Compound	Space group	Case	Functional	Remark	Result	expt.
body-centered cubic V	-	+1.5% isotropic strain within the (110) plane	r²SCAN	-	near-Fermi-level density of states (DOS, window half-width ≈ 0.2 eV) 1.673 states/eV per atom; mean Fermi speed 4.066 10⁵ m/s; direction-averaged Drude plasma frequency 8.130 eV; ρ_0λ averaged over transport directions 3.565 10⁻¹⁶ Ω m²; strain energy E_s 2.347 meV/atom; average in-plane stress (tensile positive) 1.681 GPa	unstrained V (Im-3m): plasma energy 4.9 eV (295 K, Drude fit)
Be	P63/mmc, no. 194	-	r²SCAN	doubtful	phonon resistivity ρ_ph perpendicular to c at T = 300 K 2.838 μΩ cm	resistivity 3.21 μΩ cm (in the basal plane, 293 K, critical evaluation of published data)
Bi2CaMg2	P-3m1, no. 164	-	PET-MAD-S 1.6 (machine-learned potential)	-	mean atomic volume 30.4 Å3/atom	volume 29.76 Å³/atom (diffraction)
AgAuLi2	Fm-3m, no. 225	fixed AuAgZn2 cell	LDA	-	near-Fermi-level density of states (DOS, window half-width ≈ 0.2 eV) 0.269 states/eV per atom; mean Fermi speed 9.780 10⁵ m/s; elastic stiffness constant C11 55.76 GPa; elastic stiffness constant C12 55.84 GPa; elastic stiffness constant C44 40.47 GPa	-